Computed values

We ran MS-B86bl on CsHgInI6 (space group P312) and found that its atomic volume is 54 Å^3/atom. We ran r2SCAN on nickel monoboride (space group P6_3/mmc) and found that its atomic volume is 8 Å^3/atom. In experiments on NiB (Cmcm), the volume is 8.02 Å³/atom (diffraction). We ran HSE06 on W2Si3C5 (space group P3m1) and found that its formation enthalpy is 0.2 eV/atom. We ran optB88-vdW on Al3Pd4La (space group R-3m) and found that its formation enthalpy is -0.9 eV/atom.